Computed values

Q: What does GGA-PBEsol give for A15 AsV$_{3}$ ((110) plane strained biaxially by +0.5%) (remark: without LO-TO splitting)?
A: The highest zone-center phonon is 297 cm-1.

Q: What does PET-MAD-S 1.6 (machine-learned potential) give for Al5InN4As2 (Cm) (-1.2% uniaxial strain along [001])?
A: The volume is 14.6 Å³/atom.

Q: What does PBE+U give for Sr2GdAu8Sn3 (Pnnm)?
A: The magnetic moment is 0.52 μB/atom.

Task: estimate the r²SCAN result for C$_{3}$Si (P$\bar{4}$m2).
Answer: elastic constant C33 699.8 GPa, elastic constant C44 320.7 GPa, Poisson's ratio (Hill average) 0.135, Vickers hardness (empirical estimate) 42.04 GPa, longitudinal speed of sound in a polycrystal 14.08 km/s and transverse speed of sound in a polycrystal 9.147 km/s

Q: What does r2SCAN+D3(BJ) give for VReS2Te2 (P-6m2) (on the lattice of MoReS2Te2)?
A: The mean distance to the nearest neighbour is 2.535 Å and the mean distance from the V site to its 6 nearest neighbours is 2.657 Å.

Task: estimate the PET-MAD-S 1.6+D3(BJ) (machine-learned potential) result for F$_{8}$GePb (C2/m).
Answer: bulk modulus 46 GPa

Q: What does GFN1-xTB (tight binding) give for CGe$_{3}$ (R3m)?
A: The elastic constant C33 is 197.4 GPa, the elastic constant C44 is 37.67 GPa, the Poisson's ratio (Hill average) is 0.362, the Vickers hardness (empirical estimate) is 4.275 GPa, the longitudinal speed of sound in a polycrystal is 5.058 km/s and the transverse speed of sound in a polycrystal is 2.349 km/s.

Q: What does GGA-PBE give for Si$_{2}$TaTi$_{3}$Zn$_{2}$ (Cmcm)?
A: The density of states within about 0.4 eV of the Fermi level is 0.587 states/eV per atom.

Task: estimate the MACE-MPA-0 (machine-learned potential) result for Ge$_{2}$Si$_{2}$Ti$_{3}$W (Pm) (remark: doubtful: it relaxed to a cell whose proportions differ from the given one's by over 8%; without LO-TO splitting).
Answer: highest zone-center phonon 296 cm-1

Q: What does r²SCAN give for C$_{4}$PtSnTa$_{4}$ (P3m1)?
A: The volume is 15.8 Å³/atom.

Task: estimate the GGA-PBEsol result for AgNiSeTe (R3m) (12 GPa).
Answer: lattice constant a 3.486 Å, lattice constant c 19.51 Å, density 9.055 g/cm³, mean distance to the nearest neighbour 2.484 Å and mean distance from the Ag site to its 6 nearest neighbours 2.760 Å

Task: estimate the GFN1-xTB (tight binding) result for WSe3 (P-421m) (-1.6% biaxial strain in the (001) plane) (remark: doubtful: it relaxed to a cell whose proportions differ from the given one's by over 8%).
Answer: theoretical band gap 0.45 eV

Task: estimate the MACE-MPA-0 (machine-learned potential) result for rutile-type O$_{2}$Ru ((001) plane strained biaxially by +2.4%).
Answer: volume 11.2 Å³/atom
In the lab, unstrained O2Ru (P42/mnm) shows a volume of 10.45 Å³/atom (diffraction).

Task: estimate the GGA-PBEsol result for CCu$_{2}$Mg$_{2}$O (R3m).
Answer: formation energy -0.20 eV/atom

Task: estimate the r²SCAN result for δ3-MoN ((0001) plane strained biaxially by -1%).
Answer: density of states within about 0.4 eV of the Fermi level 0.392 states/eV per atom

Q: What does GGA-PBEsol give for In2Au2O3S3 (C2)?
A: The electron effective mass is 0.57 m_e.

Q: What does r²SCAN give for FeMn$_{2}$O$_{6}$Ta (R3)?
A: The largest spin moment on one atom is 4.510 μB.

Task: estimate the PET-MAD-S 1.6 (machine-learned potential) result for BrNa (P6$_{3}$/mmc) (starting from the wurtzite structure).
Answer: volume 32.2 Å³/atom
Experimentally, BrNa (Fm-3m) has a volume of 26.65 Å³/atom (305 K, diffraction).

Task: estimate the MACE-MPA-0 (machine-learned potential) result for Hf$_{2}$N$_{5}$Nb$_{2}$Ti (Immm).
Answer: lowest optical phonon at the zone centre (negative if imaginary) -57.35 cm⁻¹

Q: What does GGA-PBE give for IrNiRuSi$_{6}$ (I4mm)?
A: The formation energy is -0.38 eV/atom.

Q: What does GGA-PBE give for O$_{3}$SnZn (R3c)?
A: The energy relative to the R32 structure is -19.64 meV/atom.

Q: What does GGA-PBE give for AlN$_{3}$Y$_{2}$ (C2/m)?
A: The theoretical smallest direct gap is 0.677 eV.

Task: estimate the PET-OMAD-S (machine-learned potential) result for AgAuI2 (P3m1) (remark: without LO-TO splitting).
Answer: highest zone-center phonon 126 cm-1

Task: estimate the MS2 result for BaPbZr2O6 (P4mm) (remark: doubtful).
Answer: hole mass (harmonic mean over directions) 1.799 m_e